{"compound": "beta-PtI2", "system": "(010) face, slab thickness = 12.8 Å", "method": "DFT-PBE", "electron affinity [eV]": 5.00}
{"compound": "α-GeSe", "space_group": "Pnma", "system": "sheet, 2 layers", "lab value": "GeSe (Pnma): electron affinity 4.27 eV (ionisation energy less the band gap)", "method": "DFT-r2SCAN", "electron affinity [eV]": 3.51}
{"compound": "Sn2AsBr", "space_group": "Pmn21", "system": "sheet, 2 layers", "method": "DFT (LDA)", "electron affinity [eV]": 4.75}
{"compound": "HgS", "space_group": "P63mc", "system": "(10-10) face, slab thickness = 7.4 Å", "method": "DFT (LDA)", "electron affinity [eV]": 5.16}
{"compound": "HfZrO4", "space_group": "P21/m", "system": "(001) surface, 14.3 Å film", "method": "RPBE", "remark": "doubtful: the cells may differ in a second way, such as a distortion that only some of them made, so their differences needn't come from the stated change", "electron affinity [eV]": 1.75}
{"compound": "Si2CN4", "space_group": "Aea2", "system": "(100) face, slab thickness = 11.1 Å", "method": "PBE0@PBE", "electron affinity [eV]": 1.97}
{"compound": "ScAlN2", "space_group": "Pna21", "system": "(010) surface, 10.3 Å film", "method": "DFT-PBEsol", "electron affinity [eV]": 2.04}
{"compound": "TaVO5", "space_group": "P21/m", "system": "(010) face, slab thickness = 7.5 Å", "method": "r2SCAN+rVV10", "electron affinity [eV]": 4.95}
{"compound": "YSc2In2N5", "space_group": "C2/m", "system": "(100) face, slab thickness = 18.7 Å", "method": "HSEsol", "electron affinity [eV]": 5.00}
{"compound": "hexagonal-diamond Ge", "space_group": "P63/mmc", "system": "(11-20) surface, 8.0 Å film, hydrogen-capped", "method": "DFT-r2SCAN", "electron affinity [eV]": 3.06}
{"compound": "WMoTe4", "space_group": "Pmma", "system": "sheet, 2 layers", "method": "rev-vdW-DF2", "electron affinity [eV]": 3.98}
{"compound": "ordered In0.5Ga0.5Se", "space_group": "P3m1", "system": "two-dimensional crystal, 1 ML", "method": "PBE+D3(BJ)", "remark": "doubtful", "electron affinity [eV]": 4.23}
{"compound": "rock salt MgTe", "system": "(001) face, slab thickness = 11.9 Å", "method": "DFT-r2SCAN", "electron affinity [eV]": 3.99}
{"compound": "gamma-InSe", "system": "two-dimensional crystal, N = 3 layers", "lab value": "InSe (layered, R3m): electron affinity 4.45 eV (few layers)", "method": "HSE06@PBE", "electron affinity [eV]": 4.50}
{"compound": "ordered Mg0.5Zn0.5O", "space_group": "R3m", "system": "(11-20) face, slab thickness = 9.7 Å", "method": "DFT-HSE06", "electron affinity [eV]": 3.07}
{"compound": "ZnP2O6", "space_group": "C2/c", "system": "(001) face, slab thickness = 9.5 Å", "method": "vdW-DF-cx", "electron affinity [eV]": 4.91}